Simulation summary

Q: What does r2SCAN give for In5N2P3 [R3m, No. 160]?
A: The lattice constant a is 3.913 Å, the lattice constant c is 48.54 Å, the density is 5.379 g/cm³, the mean distance to the nearest neighbour is 2.326 Å and the shortest distance between two atoms is 2.166 Å.

Measurements on GeO2 (P3221) find a = 4.972, c = 5.648 Å (quartz type).
Task: estimate the PBEsol result for α-quartz GeO2 [P3221].
Answer: lattice constant a 4.987 Å and lattice constant c 5.691 Å

Task: estimate the PBE+D3(BJ) result for an atomically thin sheet of BN.
Answer: electron affinity 1.15 eV

As measured, WO3 (hexagonal, P6/mmm) has a band gap of 2.74 eV (nanostructure, UV-vis diffuse reflectance).
Q: What does PBE give for hexagonal WO3 [P6/mmm]?
A: The calculated band gap is 0.59 eV.

Q: What does r2SCAN give for an atomically thin sheet of ordered Zr0.5Ti0.5Te2 [P2/m, No. 10] (1-layer)?
A: The work function is 4.90 eV.

Task: estimate the r2SCAN result for a neutral missing Ba atom in Al2Ba [Fd-3m, No. 227] (calculated in a cell of 24 atoms).
Answer: mean outward shift of the defect site's first shell of neighbours -0.040 Å and largest shift of a host atom 0.158 Å

Task: estimate the PBE result for beta-SiC (110) (H-terminated 6.1 Å slab).
Answer: electron affinity 2.70 eV

Q: What does PBEsol give for Ga2Li2Se3S (010) [Cm, No. 8] (5.9 Å thin film)?
A: The mean distance to the nearest neighbour is 2.345 Å, the distance between the film's outermost nuclei is 4.819 Å and the shortest distance between two atoms is 2.255 Å.